Calculated properties

formula	symmetry	system	theory	remark	result	experiment
SrCaNF	R3m	-	DFT-r2SCAN	signs depend on the cell's orientation	ionic contribution to the Pockels coefficient r13 3.32 pm/V; ionic contribution to the Pockels coefficient r51 -0.92 pm/V; ionic contribution to the Pockels coefficient r22 -0.17 pm/V; ionic contribution to the Pockels coefficient r33 0.00 pm/V	-
samarium oxide bromide (SmOBr)	P4/nmm	n-type conduction	DFT-HSE06	-	Seebeck coefficient at 900 K and a carrier concentration of 1e+18 cm⁻³ -680 μV/K; Seebeck coefficient at 900 K and a carrier concentration of 1e+19 cm⁻³ -484 μV/K; Seebeck coefficient at 900 K and a carrier concentration of 1e+20 cm⁻³ -304 μV/K; Seebeck coefficient at 900 K and a carrier concentration of 1e+21 cm⁻³ -184 μV/K	-
Sm3CuSnS7	P63	-	DFT-r2SCAN	signs depend on the cell's orientation	electronic term of the EO tensor element r33 0.48 pm/V; electronic term of the EO tensor element r13 0.17 pm/V; electronic term of the EO tensor element r51 0.18 pm/V; electronic term of the EO tensor element r41 0.00 pm/V	-
CsAuSe3	C2/c	-	r2SCAN and r2SCAN+rVV10	-	total (electronic + ionic) dielectric constant 9.2	-
BaAuSe3	P21/m	hole-type charge carriers	HSE06+SOC	-	Seebeck coefficient at 900 K and a carrier concentration of 1e+18 cm⁻³ -1 μV/K; Seebeck coefficient at 900 K and a carrier concentration of 1e+19 cm⁻³ -1 μV/K; Seebeck coefficient at 900 K and a carrier concentration of 1e+20 cm⁻³ -2 μV/K; Seebeck coefficient at 900 K and a carrier concentration of 1e+21 cm⁻³ -9 μV/K	-
ZnSnAsP	Cc	at T = 300 K	DFT-r2SCAN	-	phononic part of the thermal conductivity 22 W/(m K); lattice thermal conductivity κ_l in the absence of isotopic disorder 23 W/(m K); lattice thermal conductivity of a polycrystal with 100 nm grains 6.4 W/(m K); thermal diffusivity due to phonons 14 mm²/s; C_V/V 1.60 MJ/(m³ K); anharmonic phonon line width in % of frequency (heat-capacity-weighted average) 0.84	ZnSnAsP (alloy, I-42d): thermal conductivity = 2.3 W/(m K) (300 K, flash thermal diffusivity)
YVSe4	P-1	at T = 600 K	r2SCAN+rVV10	-	phononic part of the thermal conductivity 0.81 W/(m K); lattice thermal conductivity κ_l in the absence of isotopic disorder 0.82 W/(m K); lattice thermal conductivity of a polycrystal with 100 nm grains 0.66 W/(m K); thermal diffusivity due to phonons 0.55 mm²/s; C_V/V 1.48 MJ/(m³ K); anharmonic phonon line width in % of frequency (heat-capacity-weighted average) 4.8	-
iodine oxytrifluoride (IOF3)	P212121	hole-type charge carriers	r2SCAN+SOC	-	peak relaxation-time-normalized power factor at room temperature 6.0 ×10¹⁰ W/(m K² s); peak relaxation-time-normalized power factor at 600 K 14 ×10¹⁰ W/(m K² s); peak relaxation-time-normalized power factor at 900 K 18 ×10¹⁰ W/(m K² s)	-
Sm3WO6(BO3)	P63	at T = 300 K	DFT-r2SCAN	-	third-order force as a percentage of the second-order force for classical thermal displacements 14; Γ_4ph as a percentage of Γ_total for heat-carrying phonons 6; percentage contribution of tunneling to thermal conductivity 14	-
RbPd2O3	R-3m	at T = 300 K	DFT-r2SCAN	-	50% thermal conductivity accumulation frequency at 100 nm grain size 132 1/cm; 90% thermal conductivity accumulation frequency at 100 nm grain size 278 1/cm	-
Rb2AgSb	Cmcm	-	r2SCAN+rVV10	-	c_V(298 K) 0.245 J/g·K	-
Ba3Si2B6O16	P-1	-	DFT-r2SCAN	-	mean on-site force constant Φ_ii of Ba 103 N/m; mean on-site force constant Φ_ii of Si 764 N/m; mean on-site force constant Φ_ii of B 534 N/m; mean on-site force constant Φ_ii of O 374 N/m	-
cobalt(II) tellurite (CoTeO3)	Pnma	at T = 300 K	r2SCAN+U	-	median free path of the heat carriers 18 nm; median speed of heat-carrying phonons 2.6 km/s; median lifetime of the phonons responsible for heat conduction 5.8 ps	-
gold monofluoride (AuF)	P21/m	-	r2SCAN+SOC	The undoped crystal's own electrons and holes change the coefficient by 10 μV/K or more up to 10²⁰ per cm³ at 300 K, up to 10²⁰ at 600 K and up to 10²⁰ at 900 K, and the second set's often at heavier doping and lower temperature too. Those values hang on the overlap, and on giving electrons and holes the same relaxation time. r2SCAN can close a real gap. HSE06 gives these bands a gap of 0.23 eV	σ/τ (no doping, third principal direction, T = 300 K) 2.2 ×10¹⁸ per Ω m s; σ/τ (no doping, third principal direction, T = 600 K) 3.2 ×10¹⁸ per Ω m s; σ/τ (no doping, third principal direction, T = 900 K) 4.1 ×10¹⁸ per Ω m s	-
Bi2NiAlO6	R3	at T = 600 K	r2SCAN+U	-	phononic part of the thermal conductivity 2.2 W/(m K); lattice thermal conductivity κ_l in the absence of isotopic disorder 2.2 W/(m K); lattice thermal conductivity of a polycrystal with 100 nm grains 1.8 W/(m K); thermal diffusivity due to phonons 0.66 mm²/s; C_V/V 3.32 MJ/(m³ K); anharmonic phonon line width in % of frequency (heat-capacity-weighted average) 6.7	-
BiB3O6	Pca21	-	DFT-r2SCAN	-	volume 8.8 Å³/atom	BiB3O6 (C2): volume = 11.13 Å³/atom (diffraction)